Simulation summary

crystal	symmetry	case	theory	remark	result	lab value
L12 NbZn3	-	-	DFT (PBE)	-	density of states within about 0.2 eV of the Fermi level 0.359 states/eV per atom; mean Fermi velocity 5.356 10⁵ m/s; shear modulus (Hill average) 70.69 GPa; Young's modulus (Hill average) 177.3 GPa; elastic constant C11 188.7 GPa; elastic constant C12 85.68 GPa	-
SnSSe	P-6m2	on the lattice of MoSSe	r2SCAN meta-GGA	-	density of states within about 0.2 eV of the Fermi level 0.389 states/eV per atom	-
HfRhSiP	P4/nmm	-	DFT (PBEsol)	-	density of states within about 0.2 eV of the Fermi level 0.403 states/eV per atom	-
Ca2P	R-3m	-1% biaxial strain in the (0001) plane	WC	-	density of states within about 0.2 eV of the Fermi level 0.592 states/eV per atom; mean Fermi velocity 3.017 10⁵ m/s	-
InBi	P4/nmm	-	DFT (PBE)	-	density of states within about 0.2 eV of the Fermi level 0.280 states/eV per atom	-
cesium cobalt trichloride	P6_3/mmc	-	DFT (PBE)	-	density of states within about 0.2 eV of the Fermi level 0.770 states/eV per atom; spin polarisation near the Fermi level -99.91 %; largest spin moment on one atom 2.479 μB	ordered moment = 3.11 μB (single crystal, for Co, neutron diffraction)
TaZrW2	P2/m	-	AM05	-	density of states within about 0.2 eV of the Fermi level 1.077 states/eV per atom; mean Fermi velocity 4.444 10⁵ m/s	-
Ti3Ni2Al4	C222	on the lattice of W3Ni2Al4	DFT (PBEsol)	-	density of states within about 0.2 eV of the Fermi level 0.968 states/eV per atom	-
KNi2PBr	I4mm	at 3 GPa	DFT (PBE)	-	density of states within about 0.2 eV of the Fermi level 0.685 states/eV per atom	-
HfMoSeTe3	P3m1	-	rSCAN	-	density of states within about 0.2 eV of the Fermi level 0.216 states/eV per atom	-
PbGe5C2	P3m1	at 8 GPa	DFT (PBEsol)	doubtful: the k-mesh, or the interpolation on it, may be too coarse	density of states within about 0.2 eV of the Fermi level 0.226 states/eV per atom	-
InGa3N2As2	Pm	at 4 GPa	DFT (PBE)	-	density of states within about 0.2 eV of the Fermi level 0.119 states/eV per atom	-
AgAl	R-3m	-	TPSS	-	density of states within about 0.2 eV of the Fermi level 0.341 states/eV per atom	-
GePb3	P-4m2	-	DFT (PBE)	-	density of states within about 0.2 eV of the Fermi level 0.319 states/eV per atom; mean Fermi velocity 6.034 10⁵ m/s; shear modulus (Hill average) 9.58 GPa; Young's modulus (Hill average) 26.01 GPa; elastic constant C11 43.74 GPa; elastic constant C12 20.76 GPa	-
Sn2SSeTe2	P3m1	on the lattice of Pt2SSeTe2	optB88-vdW	-	density of states within about 0.2 eV of the Fermi level 0.450 states/eV per atom	-
PtPdNi2Ge4	Pm	-	r2SCAN meta-GGA	doubtful: the average over energy may be far from the value at the Fermi level itself, and can even change the other way	density of states within about 0.2 eV of the Fermi level 0.284 states/eV per atom	-